DFT results

1. CaMnCl4 in P2/m: r2SCAN meta-GGA maximum site-projected spin moment 4.582 μB
2. Ga2GeO5 in No. 58, Nb dopant on a Ge site, 1 out of 4: HSE06 hybrid DFT (remark: doubtful: differences from other cells or methods may come from unequal k-meshes, smearings or other settings) maximum site-projected spin moment 0.500 μB
3. K2RuCl4Br2 in I4/mmm, (100) surface, 10.4 Å film: r2SCAN meta-GGA maximum site-projected spin moment 1.463 μB
4. CrSbS3 in No. 62, (001) slab, 6.3 Å thick film: HSE12 maximum site-projected spin moment 3.021 μB
5. cesium thallium manganese chloride (Cs2TlMnCl6) in No. 225: HSE12s maximum site-projected spin moment 4.414 μB
6. MoVSe2Te2 in No. 6, 2D sheet, 1-layer: HSE06 hybrid DFT maximum site-projected spin moment 1.511 μB
7. β-MgMoO4, Ge dopant on an O site (site 2 of 5), 1 out of 32: r2SCAN meta-GGA (remark: doubtful: two programs disagree under PBEsol) maximum site-projected spin moment 0.434 μB
8. rubidium plutonium chloride (Rb2PuCl6) in No. 164, (10-10) slab, 12.5 Å thick film: HSE06 hybrid DFT maximum site-projected spin moment 3.898 μB
9. HgCoC4N4S4 in No. 5: DFT (PBEsol) (remark: doubtful: it relaxed to a cell whose proportions differ from the given one's by over 8%) maximum site-projected spin moment 2.267 μB
10. cesium vanadium iodide (CsVI3) in No. 194, (10-10) slab, 20.7 Å thick film: mBEEF (remark: not the ground state) maximum site-projected spin moment 2.704 μB
11. barium copper cobalt fluoride (BaCuCoF6) in No. 5, (100) slab, 8.4 Å thick film: HSE06 hybrid DFT (remark: doubtful) maximum site-projected spin moment 2.759 μB
12. CdI2-type VBr2 in No. 164, 2D sheet, 4 ML: LAK (remark: not the ground state) maximum site-projected spin moment 2.691 μB
13. FeNbO4 in C2/m: HLE16 (remark: not the ground state) maximum site-projected spin moment 4.025 μB
14. wolframite-type NiMoO4 in No. 13: Hartree-Fock maximum site-projected spin moment 1.875 μB [experimental value: NiMoO4 (C2/m): ordered moment 1.62 μB (for Ni, 1.5 K, neutron powder diffraction)]
15. calcium manganese oxide (Ca2MnO4), (010)-cut slab, approximately 14 Å thick, indexed in the unit cell of the ordered structure: HSEsol maximum site-projected spin moment 2.817 μB
16. manganese cobalt boride (MnCoB2) in No. 26, (010) slab, 11.9 Å thick film: HSE06 hybrid DFT maximum site-projected spin moment 3.893 μB
17. cesium rhodium oxide (Cs4RhO4) in No. 87, (100) slab, 17.2 Å thick film: DFT (PBEsol) (remark: not the ground state) maximum site-projected spin moment 1.362 μB
18. magnesium scandium manganese sulfide (Mg2Sc2MnS6) in No. 12, (110) slab, 15.7 Å thick film: r2SCAN meta-GGA maximum site-projected spin moment 4.446 μB
19. potassium chromium sulfide (KCrS2) in No. 164: SCAN maximum site-projected spin moment 3.016 μB [experimental value: KCrS2 (R-3m): ordered moment 3.04 μB (powder, for Cr, neutron diffraction)]
20. gadolinium sulfide (GdS2) in No. 14, (001) slab, 3.9 Å thick film: HISS maximum site-projected spin moment 7.004 μB
21. CsGdTe4 in P4/nbm: PBEsol+SOC (remark: doubtful) maximum site-projected spin moment 6.711 μB, highest atom-resolved orbital moment m_L in absolute value 0.123 μB
22. MnCr2GeS6 in R3: HSE06 hybrid DFT maximum site-projected spin moment 3.753 μB
23. paramontroseite VO2: HSEsol maximum site-projected spin moment 0.882 μB
24. molybdenum manganese arsenide (MoMnAs) in No. 216, (110) slab, 11.9 Å thick film: r2SCAN meta-GGA (remark: doubtful) maximum site-projected spin moment 3.144 μB
25. CrPO5 in No. 85, 2D sheet, 2 ML: r2SCAN meta-GGA maximum site-projected spin moment 1.110 μB
26. strontium copper oxide (SrCuO2) in No. 63, Mo dopant on a Cu site, 1 out of 8: HSEsol maximum site-projected spin moment 0.667 μB
27. VNbO4 in C2/m, (110) surface, 11.0 Å film: vdW-DF maximum site-projected spin moment 1.813 μB
28. Ba2UNiO6 in Fm-3m: PBEsol+SOC maximum site-projected spin moment 1.445 μB, highest atom-resolved orbital moment m_L in absolute value 0.193 μB
29. chromium hafnium titanium nitride (Cr3HfTi2N6) in No. 156: M06-SX maximum site-projected spin moment 2.908 μB
30. Cu2ZnSnSe4 in I-42m, Hf substituting for Cu, 1 in 8: r2SCAN+rVV10 maximum site-projected spin moment 0.152 μB
31. zinc vanadium oxide (ZnVO3) in No. 63, (010) slab, 5.1 Å thick film: PBEsol+U+SOC maximum site-projected spin moment 1.063 μB, highest atom-resolved orbital moment m_L in absolute value 0.009 μB
32. M-GdTaO4: r2SCAN meta-GGA maximum site-projected spin moment 6.931 μB